Benchmark for monoclinic LaNbO4

### Bulk modulus
| source | value | notes |
|---|---|---|
| lab | 111 GPa | high-pressure study to 3.3 GPa |
| r2SCAN meta-GGA | 103 GPa | calculated |
| PET-OMAD-S (machine-learned potential) | 116.9 GPa | calculated |
| r2SCAN+rVV10 | 123 GPa | calculated |
| r2SCAN+U | 103 GPa | calculated |
| DFT (PBEsol) | 127.2 GPa | calculated |

### Highest zone-center phonon (calculated without LO-TO splitting)
| source | value | notes |
|---|---|---|
| lab | 803 cm⁻¹ | at room temperature, by Raman spectroscopy, on a polycrystal |
| lab | 803.4 cm⁻¹ | monoclinic fergusonite, powder, 300 K, Raman spectroscopy |
| DFT (PBEsol) | 783.2 cm⁻¹ | calculated |
| r2SCANh | 817 cm⁻¹ | calculated |
| PET-OMAD-S (machine-learned potential) | 760 cm⁻¹ | calculated |
| HSEsol | 825 cm⁻¹ | calculated |
| r2SCAN meta-GGA | 803 cm⁻¹ | calculated |

### Band gap
| source | value | notes |
|---|---|---|
| lab | 4.35 eV | monoclinic fergusonite, powder, UV-vis diffuse reflectance |
| DFT (PBE) | 3.64 eV | calculated |
| r2SCAN meta-GGA | 4.32 eV | calculated |
| DSH | 6.73 eV | calculated |
| GW (G0W0 from r2SCAN) | 5.84 eV | calculated |
| DFT-LDA | 3.56 eV | calculated |
| PBE0 | 6.21 eV | calculated |
| mTASK | 4.88 eV | calculated |
| rSCAN | 4.05 eV | calculated |
| r2SCANh | 5.19 eV | calculated |
| M06 | 6.07 eV | calculated |
| HSE06+D3 | 5.30 eV | calculated |
| r2SCAN+D3 | 4.25 eV | calculated |
| revPBE | 4.13 eV | calculated |
| HSE06 hybrid DFT | 5.36 eV | calculated |